| Formula | Symmetry | Theory | Calculated band gap [eV] | experiment |
|---|---|---|---|---|
| Au₂SeS₄ | P2₁/m, No. 11 | HSE | 1.27 | - |
| CsPO3 | P212121 | r²SCAN0 | 8.33 | - |
| AuKO₂ | Cmcm, No. 63 | HSE | 3.23 | - |
| CoNbF6 | P-1 | r²SCAN+U | 2.37 | - |
| BeCN2 | Pbcm | HSE | 2.63 | - |
| BaTiB₂O₆ | R3̄c, No. 167 | HSE | 4.22 | - |
| (CH₆N₃)(H₂AsO₄) | P2₁/c, No. 14 | HSE06+D3 | 5.83 | - |
| ZnTe | P4/nmm | r²SCAN+rVV10 | 0.78 | ZnTe (sphalerite, F-43m): band gap = 2.2 eV |
| Ag3ZnO2 | P63/mmc | r²SCAN | 0.00 | - |
| CaFe2O4 | R-3m | HSE | 2.98 | CaFe2O4 (orthorhombic, Pnma): band gap = 1.9 eV |
| YVO4 | Cmc21 | HSE | 3.33 | YVO4 (zircon, I41/amd): band gap = 3.8 eV (single crystal, optical absorption and reflectance) |
| LiO₃ | Imm2, No. 44 | HSE | 3.18 | - |
| GaSc₃N₄ | P3m1, No. 156 | r²SCAN | 0.00 | - |
| MoGaO₃ | R3̄, No. 148 | HSE | 3.32 | - |
| Co2Mn5S8 | Cm | HSE | 1.15 | - |
| Ag₂YO₄ | C2/c, No. 15 | HSE | 1.62 | - |
| VSr₅Sb₄ | C2, No. 5 | r²SCAN | 0.19 | - |
| Ca₄N₂ClF | R3̄m, No. 166 | TASK | 3.58 | - |
| ScGe3N5 | P21/m | r²SCAN | 1.29 | - |
| PtLa₂O₅ | P1̄, No. 2 | r²SCAN | 2.17 | - |
| AlNiBaSi₂ | P6̄m2, No. 187 | r²SCAN | 0.00 | - |
| CoCsBr₃ | P6₃/mmc, No. 194 | r²SCAN+rVV10 | 0.69 | - |
| Ni(NH₂SO₃)₂·4H₂O | P1̄, No. 2 | HSE | 5.92 | - |
| GeBO₃ | Cm, No. 8 | HSE | 6.37 | - |